Computed values

Crystal; Symmetry; Case; Theory; Remark; Result; observed
GeSi2N4; Pm, #6; V_{N}⁰ center (site 7 of 8), 28-atom cell, μ_i = μ_i(pure element); PBEsol; -; formation energy E_f 2.58 eV; -
In2AlGaP3As; Amm2, #38; V_{P}⁰ center (next to 1 Al, 1 Ga and 2 In), 32-atom cell, μ_i = μ_i(pure element); LDA; doubtful: it includes the strain energy of another functional's geometry; formation energy E_f 3.03 eV; -
HfSnSe2Te2; Pm, #6; -; rev-vdW-DF2; -; volume 29.1 A^3/atom; -
Cd3Zn2S3Se2; R3m, #160; -; PBEsol; -; volume 23.8 A^3/atom; -
Na2MoO4; Fd-3m; -; PBEsol; -; maximum zone-centre phonon frequency ω_max of the modelled cell 895.6 cm^-1; -
YBi2SbS6; Cm, #8; free-standing 2D crystal, 2-layer; vdW-DF-cx; doubtful; ionization potential 5.76 eV; -
Ta2TiC3; I4/mmm, #139; Zr_{Ti} center, 1 out of 5; PBEsol; -; "lattice constant a 3.128 Å; length of lattice vector c 13.27 Å; average distance from the dopant site to its 6 nearest neighbors 2.264 Å; change in average atomic volume 1.491 %"; -
SrAl4; I4/mmm; (100) surface, 8.8 Å film; r2SCAN; -; "average nearest-neighbor distance 2.801 Å; slab thickness d between the centres of the outermost atoms 6.946 Å; min. internuclear distance 2.619 Å"; -
Mg3ZnCdO5; P2/m, #10; -; SevenNet-0 (machine-learned potential); -; bulk modulus B_0 152 GPa; -
Fe2CoNi (1 0 0); I4/mmm, #139; slab thickness = 7.3 Å; PBE; -; vacuum work function 4.65 eV; -
galena (PbS); -; (0 0 1) face, slab thickness = 18.0 Å; PBEsol; -; ionization potential 4.44 eV; PbS (Fm-3m): ionisation energy 5 eV (photoemission threshold)
RuCoAl2; P4/mmm, #123; -; WC; -; "electronic density of states near the Fermi level (within about 0.2 eV) 0.558 states/eV per atom; avg. Fermi velocity v_F 3.907 10⁵ m/s"; -
HgZnS2 (11-20); P3m1, #156; slab thickness = 7.9 Å; PBE; -; E_vac − E_CBM 4.32 eV; -
SnGeSe2; -; free-standing 2D crystal; SCAN; doubtful; E_vac − E_CBM 3.73 eV; -
In6Al4As8SbP; P1; -; LDA; doubtful: the gap is so narrow that the bands may be inverted; electron band mass 0.03 m₀; -
4H-SnS2; P63mc, #186; free-standing 2D crystal, number of layers: 1; LDA; -; calculated E_g 1.40 eV; bulk SnS2 (4-layer polytype, P63mc): band gap 2.22 eV (optical absorption)
YGe3 (0 0 1); Cmcm, #63; slab thickness = 9.7 Å; r2SCAN; -; surface energy per unit area 1.03 J m-2; -
Nb; -; N_{i}⁰ center, 32-atom cell, μ_i = μ_i(pure element); PBEsol; doubtful: it includes the strain energy of another functional's geometry; formation energy E_f -2.85 eV; -
Cs2SnF6; P-3m1; (11-20) surface, 12.6 Å film; PET-MAD-S 1.6 (machine-learned potential); -; surface energy per unit area 0.34 J m-2; -
PbSiGe2; Pmn21, #31; -; r2SCAN+rVV10+SOC; -; electronic density of states near the Fermi level (within about 0.4 eV) 0.091 states/eV per atom; -
PbCdS2 (1 0 0); Pmn21, #31; slab thickness = 5.8 Å; PBEsol; -; "average nearest-neighbor distance 2.522 Å; slab thickness d between the centres of the outermost atoms 4.107 Å; min. internuclear distance 2.369 Å"; -
LiYGa4 (11-20); P-6m2, #187; slab thickness = 8.7 Å; PBEsol; -; calculated E_g 0.00 eV; -
CsMnSb; P4/nmm, #129; B_{i}⁰ center, periodic cell with 24 atoms; PBEsol+U; doubtful: the moment doesn't fit the electron count, so bands are partly filled on this k-mesh; "calculated largest eigenvalue gap in the neighborhood of the Fermi level 0.539 eV; calculated ε(lowest unoccupied) − ε(highest occupied) 0.000 eV"; -
Ru2GeSi (0 0 1); P21, #4; slab thickness = 4.8 Å; PET-OMAD-S (machine-learned potential); -; surface energy per unit area 2.28 J m-2; -
La10Sn6ICl; P-31m; -; r2SCAN; -; "electronic density of states near the Fermi level (within about 0.4 eV) 0.762 states/eV per atom; enthalpy of mixing ΔH_mix from the P63/mcm end members La5Sn3I and La5Sn3Cl 3.037 meV atom⁻¹"; -
Ge; Ia-3; -; GFN1-xTB (tight binding); -; electronic density of states near the Fermi level (within about 0.4 eV) 0.259 states/eV per atom; -
PdAg3; I4/mmm; (100) surface, 8.2 Å film; LDA; -; vacuum work function 4.91 eV; -
TiCrN2; P4/mmm, #123; Mo_{Cr} center, x_Mo = 12.5%; PBEsol; -; "electronic density of states near the Fermi level (within about 0.4 eV) 0.467 states/eV per atom; near-E_F spin polarization 14.60 %; net spin magnetisation per cell 15.96 μ_B; largest atomic spin magnetic moment 2.298 μ_B"; -
ZnFe2O4; I41/amd; neutral Fe-on-Zn antisite, 28-atom cell; PBEsol; doubtful: the moment doesn't fit the electron count, so bands are partly filled on this k-mesh; "net spin magnetisation per cell 5 μ_B; largest atomic spin magnetic moment 3.753 μ_B"; -
HfTiN2; P4/nmm, #129; -; rev-vdW-DF2; doubtful: it includes the strain energy of another functional's geometry; E_f -2.04 eV atom⁻¹; -
TaSiC2; P3m1, #156; Nb_{Ta} center (site 1 of 2), 1 out of 8; vdW-DF-cx; doubtful: it includes the strain energy of another functional's geometry; substitutional energy 0.10 eV; -
Co (0 0 1); Fm-3m, #225; slab thickness = 8.7 Å; PBEsol; -; magnetic moment 1.72 μ_B/atom; -